How well do first-principles methods describe LuGa3 (Pm-3m)?

Formation energy
- calculated, hybrid DFT (HSE06): -0.505 eV/atom
- calculated, DFT-PBE: -0.478 eV/atom
- calculated, MACE-MPA-0 (machine-learned potential): -0.512 eV/atom
- calculated, SCAN: -0.564 eV/atom
- calculated, DFT (LDA): -0.558 eV/atom
- calculated, r2SCANh: -0.506 eV/atom
- calculated, DFT-PBEsol: -0.53 eV/atom
- calculated, DFT (r2SCAN): -0.503 eV/atom
- measured: -209 kJ/mol, or -0.541 eV/atom (formation enthalpy, high-temperature direct synthesis calorimetry)

Resistivity at 300 K
- calculated, DFT (r2SCAN): 12.55 μΩ cm
- calculated, DFT-PBEsol: 11.61 μΩ cm
- measured: 11.2 μΩ cm (AuCu3 type, single crystal, 300 K, four-probe dc)